Simulation summary

r2SCAN0 run on Cd₂Zn₂S₃Se [Cmm2] finished: calculated energy gap = 3.19 eV
DFT (LDA) run on BiTe₂ [C2/m] finished: E_f = -0.10 eV/atom
PET-MAD-S 1.6 (machine-learned potential) run on Pd₈Al [I4/mmm] finished: stiffness matrix element C44 = 70.79 GPa, Hill-averaged Poisson ratio = 0.382, longitudinal wave speed cL in a polycrystal = 4.561 km/s, shear sound speed (polycrystalline) = 1.994 km/s, ΘD (elastic) = 273.7 K
r2SCAN+SOC run on B2 PdCu [Pm-3m] finished: volume = 13.2 Å^3/atom; vs expt.: volume 13.34 Å³/atom (diffraction)
N12-SX run on Cd2Hg2Se3Te [P3m1] finished: calculated energy gap = 0.23 eV
DFT-PBEsol run on Ge2STe [Cm], +1% biaxial strain in the (100) plane finished: lowest zone-center optical phonon frequency (negative if imaginary) = 41.80 cm⁻¹
DFT (LDA) run on gallium tantalate [Cmmm] finished: bulk modulus B = 223 GPa
rev-vdW-DF2 run on InAl₃PSb₃ [R3m] finished: effective mass of electrons = 0.16 m0
PET-OMat-S (machine-learned potential) run on YRuIrSi₂ [I-4m2] finished: stiffness matrix element C44 = 86.36 GPa, Hill-averaged Poisson ratio = 0.259, longitudinal wave speed cL in a polycrystal = 5.747 km/s, shear sound speed (polycrystalline) = 3.278 km/s, ΘD (elastic) = 424.7 K
vdW-DF-cx run on La2CdCuSi2 [P-6m2] finished: volume = 22.8 Å^3/atom
PBEsol+D3(BJ) run on cesium hexafluoroiodate(V) [R-3m] finished: stiffness matrix element C33 = 22.16 GPa, stiffness matrix element C44 = 6.05 GPa, Hill-averaged Poisson ratio = 0.322, longitudinal wave speed cL in a polycrystal = 2.493 km/s, shear sound speed (polycrystalline) = 1.277 km/s, ΘD (elastic) = 158.8 K
PBEsol+DMFT run on TiCoGe [P-62m], uniaxial strain ε = -2.4% along [11-20] finished: largest lasting magnetic moment of any d shell in the paramagnetic regime = 0.258 μ_B, maximum instantaneous local moment of a d shell = 1.615 μ_B, quasiparticle mass renormalization = 1.384
DFT (r2SCAN) run on V8Pd [I4/mmm] finished: volume = 13.4 Å^3/atom
DFT (r2SCAN) run on L10 CoPd finished: DOS near EF (about ±0.4 eV) = 0.858 states/eV per atom, spin polarization near the Fermi level = -69.46 %, highest zone-center phonon frequency of the computed cell = 266.6 cm⁻¹, max. atomic spin moment ms = 2.157 μ_B; vs expt.: CoPd (phase not stated): ordered moment 2 μB (for Co, neutron diffraction)
DFT (r2SCAN) run on TiRu₂Sb [P4/mmm] finished: product of resistivity and electron mean free path in the ab plane = 25.73 10⁻¹⁶ Ω m², ρλ along the c-axis = 9.403 10⁻¹⁶ Ω m²
mBEEF run on Pt₄InGa₃Ge₄ [P-43m] finished: DOS near EF (about ±0.4 eV) = 0.298 states/eV per atom